DFT results

- ScGa$_{2}$N$_{3}$ [Cmc2$_{1}$]: PBEsol calculated min. direct gap 2.510 eV
- CdI$_{2}$ [P$\bar{3}$m1], 2D slab, 4 layers: rev-vdW-DF2 calculated min. direct gap 2.378 eV [experimental value: CdI2 (P63mc): smallest direct gap = 3.8 eV (at an unstated temperature, by optical reflectivity, on a single crystal)]
- TlAsS2 [P-1], sheet, 1 layer: HSE06 calculated min. direct gap 2.172 eV [experimental value: bulk TlAsS2 (lorandite, P21/c): band gap = 1.8 eV]
- Y2ScIn3Se6 [C2/m]: r2SCAN calculated min. direct gap 1.175 eV
- Sn$_{3}$Si$_{6}$C(010) slab [Imm2], 3.9 Å film: HSE06 calculated min. direct gap 0.213 eV
- Rb$_{2}$CdF$_{4}$(001) slab [I4/mmm], 6.9 Å film: LDA+SOC calculated min. direct gap 4.497 eV
- CdZn$_{3}$Se$_{2}$Te$_{2}$(010) slab [Cm], 8.4 Å film: HSE06 calculated min. direct gap 2.645 eV
- Cd$_{3}$S$_{2}$Se(010) slab [Fdd2], 12.5 Å film: HSE06 calculated min. direct gap 2.306 eV
- Tl2ZrF6 [P-3m1], (10-10) surface, 15.8 Å film: HSE06 calculated min. direct gap 6.509 eV
- Pb4SnSSe4 [I4/m], (100) surface, 14.3 Å film: EV93 calculated min. direct gap 0.679 eV
- Ga$_{2}$AlAs$_{3}$(100) slab [C2], 18.0 Å film: r2SCAN calculated min. direct gap 1.249 eV
- LiBeN(001) slab [P2$_{1}$/c], 9.4 Å film: HISS calculated min. direct gap 3.350 eV
- InTaO4 [Cmmm], (100) surface, 6.8 Å film: HISS calculated min. direct gap 3.705 eV
- In$_{3}$AlAs$_{4}$(11$\bar{2}$0) slab [P3m1], 4.2 Å film: optPBE-vdW calculated min. direct gap 1.861 eV
- CsPO$_{2}$H$_{2}$ [Pnma]: HSE06 calculated min. direct gap 6.731 eV
- TeS$_{2}$ [C2], 2D slab, 4 layers: LDA calculated min. direct gap 1.653 eV
- YInSe$_{2}$(11$\bar{2}$0) slab [R3m], 8.1 Å film: HSE06 calculated min. direct gap 2.137 eV
- AgGaOS [P21/c]: LDA calculated min. direct gap 0.652 eV
- SrAlSiH(11$\bar{2}$0) slab [P3m1], 12.6 Å film: r2SCAN calculated min. direct gap 1.247 eV
- Al$_{2}$NP [Cm]: HISS calculated min. direct gap 1.271 eV, direction-averaged hole mass m$_{h}$ (harmonic mean) 0.455 m0
- Lu$_{2}$CAt$_{2}$ [P$\bar{3}$m1]: OFR2 calculated min. direct gap 1.105 eV
- AgCdInSe$_{3}$(010) slab [Cm], 6.4 Å film: HSE12s calculated min. direct gap 2.037 eV
- InAl$_{4}$As$_{4}$Sb(11$\bar{2}$0) slab [R3m], 6.2 Å film: HISS calculated min. direct gap 1.008 eV
- MgCuP(11$\bar{2}$0) slab [P6$_{3}$mc], 11.8 Å film: HSE06 (remark: doubtful: the cells may differ in a second way, such as a distortion that only some of them made, so their differences needn't come from the stated change) calculated min. direct gap 1.345 eV
- Si2Te2I [P-1]: HSE06+D3 (remark: doubtful: the cells may differ in a second way, such as a distortion that only some of them made, so their differences needn't come from the stated change) calculated min. direct gap 2.489 eV
- Ga5PAs3Sb [Imm2], (010) surface, 4.0 Å film: HSE03 calculated min. direct gap 1.543 eV
- MgPbS$_{2}$(100) slab [C2/m], 5.6 Å film: PBEsol calculated min. direct gap 2.148 eV
- Pb$_{2}$HgF$_{6}$(100) slab [Immm], 8.2 Å film: PBEsol calculated min. direct gap 2.973 eV
- BiSb3Te6, (010) film, about 8 Å thick (on the ordered crystal's own axes): r2SCAN (remark: doubtful) calculated min. direct gap 0.780 eV
- MgZn$_{3}$Se$_{3}$Te [P3m1]: HISS calculated min. direct gap 1.859 eV, direction-averaged hole mass m$_{h}$ (harmonic mean) 0.337 m0
- Ag$_{2}$HgGeSe$_{4}$(100) slab [I$\bar{4}$2m], 5.9 Å film: r2SCAN+D3(BJ) calculated min. direct gap 1.444 eV
- BaHgAsF [P4/nmm], (100) surface, 4.4 Å film: HSE06 calculated min. direct gap 1.155 eV